Crystal & Space group & Case & Functional & Remark & Calculated band gap E$_g$ [eV] & experiment \\
\hline
alpha-calcium fluoride & - & - & HSE03 & - & 9.23 & band gap = 12.5 eV \\
RbKCa$_2$F$_6$ & Fm$\bar{3}$m, #225 & - & rSCAN & - & 7.16 & - \\
ordered GaTe$_{0.5}$Se$_{0.5}$ & P$\bar{6}$m2, #187 & uniaxial strain ∥ [11$\bar{2}$0]: +2% & HSE06 & - & 0.72 & GaTe0.5Se0.5 (alloy, monoclinic, C2/m): band gap = 1.8 eV (nanostructure, photoluminescence) \\
2H-tungsten diselenide & P6$_3$/mmc, #194 & +3% (0001) biaxial strain, out-of-plane dimension fixed & r2SCAN & - & 0.91 & WSe2 (P63/mmc): band gap = 1.2 eV (n-type) \\
TiSi$_2$O$_6$ & C2, #5 & (001) plane strained biaxially by +1.5% & HSE03 & - & 5.49 & - \\
Ni$_2$AuSn & P4$_2$/mmc, #131 & - & PBE & - & 0.00 & - \\
AuAg$_9$In$_2$ & Cmmm, #65 & under +1.12% shear between [001] and [010] & PBE & - & 0.00 & - \\
orthorhombic germanium monosulfide & Pnma, #62 & - & GW (G0W0@PBE) & - & 1.48 & band gap = 1.77 eV (298 K) \\
TiVFe$_2$ & P4/mmm, #123 & uniaxial strain ∥ [001]: +1.2% & PBEsol & - & 0.00 & - \\
MgCd$_4$SSe$_4$ & Imm2, #44 & - & HSE06 & - & 1.93 & - \\
SnBi$_2$Sb$_2$Te$_7$ & P3m1, #156 & - & HSE06@PBE & doubtful: the step to a band edge, which was taken from another method's bands, may not hold here & 0.34 & - \\
SrCd2PAs & P4mm & - & HSE03 & - & 1.25 & - \\
ordered Si$_{1.5}$Ge$_{0.5}$C & I$\bar{4}$m2, #119 & - & revPBE & - & 0.00 & - \\
HfW$_3$S$_4$O$_4$ & Cmmm, #65 & - & optB88-vdW & - & 0.00 & - \\
SnZrS$_2$ & R$\bar{3}$m, #166 & - & LDA (VWN) & - & 0.00 & - \\
hexagonal lithium zinc antimonide & P6$_3$mc, #186 & pressure: 6 GPa & r2SCAN & - & 0.70 & - \\